At the LDA level, MoRu₂ in P6̄m2 shows a computed band gap of 0.0 eV. At the vdW-DF2 level, V₄SeS₇ in R3m shows a computed band gap of 0.0 eV. At the evGW@r2SCAN level, HfSi₅C₆ in R3 shows a computed band gap of 2.3 eV. According to HSE, RbLiCl₂ in P4/nmm (+0.8% uniaxial strain along [001]) has a computed band gap of 6.1 eV. According to GGA-PBEsol, AlPTe₃Se in P1 (remark: doubtful: the gap is so narrow that the bands may be crossed or inverted) has a computed band gap of 0.0 eV. According to DD-r2SCANH, Ga₂Sc₂AlN₅ in R3m (at 3 GPa) has a computed band gap of 2.0 eV. At the WC level, SnCGeSi5 in Pmm2 shows a computed band gap of 0.0 eV. At the M05 level, Mg3HfTi2Ir3Ga3 in Imm2 shows a computed band gap of 2.6 eV. According to HSE, Cd₃GeI₈ in R3̄m has a computed band gap of 2.5 eV. According to HSE, YC in R3̄m (on the lattice of YB) has a computed band gap of 0.0 eV. According to GGA-PBEsol, Cs₄OI₂ in I4/mmm (remark: doubtful) has a computed band gap of 0.9 eV. As measured, CdP2 (P43212) has a band gap of 2.02 eV (single crystal, 293 K). At the r²SCAN level, α-CdP₂ shows a computed band gap of 1.6 eV. According to HSE12s, In2Al3P4As in R3m (on the lattice of In2Ga3P4As) has a computed band gap of 1.3 eV. According to HSE12s, CuInGeS₄ in I4̄ (on the lattice of CuInSiS4) has a computed band gap of 2.7 eV. At the r²SCAN level, ScCoC₂ in Amm2 (on the lattice of YCoC2) shows a computed band gap of 0.0 eV. When MgTe (P63mc) is measured, the band gap is 3.49 eV (β, wurtzite, direct). At the r2SCAN+rVV10 level, wurtzite MgTe shows a computed band gap of 3.1 eV.